Computed values

Task: estimate the PBE result for Sc8AlInN10 (P-1).
Answer: volume per atom 11 Å³/atom

Q: What does PBE give for orthorhombic SrZrO₃ (Imma) ((001) plane strained biaxially by -0.8%)?
A: The volume per atom is 14 Å³/atom.
When unstrained SrZrO3 (Pnma) is measured, the volume is 13.79 Å³/atom (diffraction).

Task: estimate the AM05 result for cubic LaCoO₃ (Pm3̄m).
Answer: volume per atom 11 Å³/atom
When LaCoO3 (Pm-3m) is measured, the volume is 11.15 Å³/atom (diffraction).

Task: estimate the PBEsol result for tetragonal SrPdZnGe₂ (I4̄m2) (+3% [100] uniaxial strain).
Answer: volume per atom 20 Å³/atom

Task: estimate the PET-OMAD-S (machine-learned potential) result for cubic V₆SiAs (Pm3̄) (-1.5% [001] uniaxial strain).
Answer: volume per atom 13 Å³/atom

Task: estimate the PBEsol result for tetragonal NaYBi₆ (P4/mmm).
Answer: volume per atom 29 Å³/atom

Task: estimate the r2SCAN result for cubic ErNi₄Ag (F4̄3m).
Answer: volume per atom 14 Å³/atom

Task: estimate the MACE-MPA-0+D3(BJ) (machine-learned potential) result for monoclinic ordered Ge₀.₅Si₂.₅N₄ (Pm) ((001) plane strained biaxially by -1.2%).
Answer: volume per atom 11 Å³/atom